Calculated properties

hafnium zirconate (No. 88) (-2.4% uniaxial strain along [001]) was studied in PET-OMat-S (machine-learned potential), where its strain-induced change in total energy equals 5.589 meV per atom and its σ (uniaxial, tension positive) equals -6.831 GPa.
Within r2SCAN meta-GGA, Ba2ZrTiO6 (barium zirconium titanium oxide) (No. 225) (+0.5% uniaxial strain along [110]) (remark: doubtful) is found to have a hole eff. mass (directional harmonic avg.) of 1.244 m0.
Within DFT (PBEsol), Pb3ZrTi2O9 (lead zirconium titanium oxide) (No. 25) is found to have an a-axis lattice constant of 3.958 Å, a unit cell dimension b of 11.77 Å, a cell parameter along the c axis of 4.290 Å, a density ρ of 7.915 g cm⁻³, an avg. NN distance rNN of 2.017 Å and a shortest center-to-vertex distance in the Ti coordination polyhedron of 1.756 Å.
Within DFT (PBE), CeZr (R-3m) (+1.5% biaxial strain in the (0001) plane) is found to have a density of states within about 0.2 eV of the Fermi energy of 2.611 states/eV per atom, a mean Fermi speed of 2.408 10⁵ m/s, a strain-induced change in total energy of 3.410 meV per atom and a half-trace of the in-plane stress tensor (compression negative) of 1.676 GPa.
Within SevenNet-0 (machine-learned potential), PbHfO3 (Pnma) is found to have a total energy with respect to the Pm-3m structure of -29.80 meV per atom.
Within DFT (PBEsol), HfTi3Se8 (hafnium titanium selenide) (No. 65) (on the lattice of HfZr3Se8) (remark: doubtful) is found to have a density of states within about 0.4 eV of the Fermi energy of 0.697 states/eV per atom and a spin polarisation of the electronic states near the Fermi level of 46.95 %.
Within PET-MAD-S 1.6 (machine-learned potential), Z phase (NbCrN) is found to have a volume per atom of 11.2 Å³ per atom. When it is measured, the volume is 11.36 Å³/atom (diffraction).
Within DFT (PBEsol), intermetallic AgCu2Au (No. 156) (on the lattice of AgCu2In) is found to have a mean Fermi speed of 10.62 10⁵ m/s.
Within DFT (PBEsol), Sr2HfTiO6 (strontium hafnium titanium oxide) (No. 123) (-1.5% biaxial strain in the (001) plane) is found to have a strain-induced change in total energy of 7.988 meV per atom and a half-trace of the in-plane stress tensor (compression negative) of -6.650 GPa.
Within SCC-DFTB (tight binding), 4H-Ag (P63/mmc) (+1.5% uniaxial strain along [1-100], other dimensions held) is found to have a density of states within about 0.2 eV of the Fermi energy of 0.349 states/eV per atom, a mean Fermi speed of 11.25 10⁵ m/s, a strain-induced change in total energy of 1.808 meV per atom and a σ (uniaxial, tension positive) of 1.957 GPa.
Within HSEsol, a two-dimensional structure of tungsten(IV) selenide is found to have a conduction band minimum below the vacuum level of 3.33 eV.
Within DFT (PBEsol), NaAgCl2 (R3m) (remark: without LO-TO splitting) is found to have a highest optical phonon frequency at Γ of 221 cm⁻¹.